According to DFT (PBE), the (10-10) face of Bi1 In2 Te3 [P-3m1] (t_film = 3.8 Å) has an E_vac − E_F of 4.30 eV. At the DFT (r2SCAN) level, ZrTiO4 [P21] shows a computed E_g of 2.96 eV. In the lab, ZrTiO4 (alloy, Pbcn) shows a band gap of 3.65 eV (diffuse reflectance at room temperature). According to optB88-vdW, the (100) face of Cd2 Hg1 Mg2 Se4 Te1 [C2] (t_film = 4.8 Å) has an ionization potential (IP) of 5.84 eV. At the DFT (LDA) level, the (001) face of cadmium oxide [Fm-3m] (t_film = 9.4 Å) (remark: doubtful) shows an electronic DOS in a window of about ±0.2 eV centered on the Fermi energy of 0.064 states/eV per atom. According to DFT (LDA), NiAs-type SnCu has an electronic DOS in a window of about ±0.2 eV centered on the Fermi energy of 0.329 states/eV per atom and an average v_F of 11.25 10⁵ m/s. At the LAK level, a neutral vacant oxygen site (Va_O) (site 3 of 3) in H2 Mg4 O5 [P-3m1] (44 atoms/cell) (remark: doubtful) shows a computed widest DOS gap near the Fermi level E_F of 2.513 eV. According to DFT (LDA), Fe1 Ni2 Pt1 [Pmmm] has an atomic volume of 11.6 Å³ per atom. According to DFT (r2SCAN), the (11-20) surface of BaSn5 [P6/mmm] (10.7 Å film) has a surface energy per unit area of 0.37 J/m^2. At the DFT (LDA) level, a neutral magnesium-on-titanium antisite defect (Mg_Ti) in Ge1 Mg2 O6 Ti1 [R3] (40 atoms/cell) shows a M_tot per cell of 2 Bohr magnetons and a highest spin magnetic moment among all atomic sites of 0.227 Bohr magnetons. According to DFT (LDA), a sheet of Sb2Se2Te (under -1.6% of biaxial strain in its plane) has a lattice parameter a of 3.987 Å and a thickness excluding van der Waals radii of 7.020 Å. At the DFT (r2SCAN) level, the (11-20) surface of In2PAs [R3m] (6.3 Å film) shows a computed smallest direct gap of 1.075 eV. At the WC level, germanium on the tin site (Ge_Sn) in A15 Zr3Sn [Pm-3n] (25% Ge substitution) shows an electronic DOS in a window of about ±0.4 eV centered on the Fermi energy of 1.239 states/eV per atom.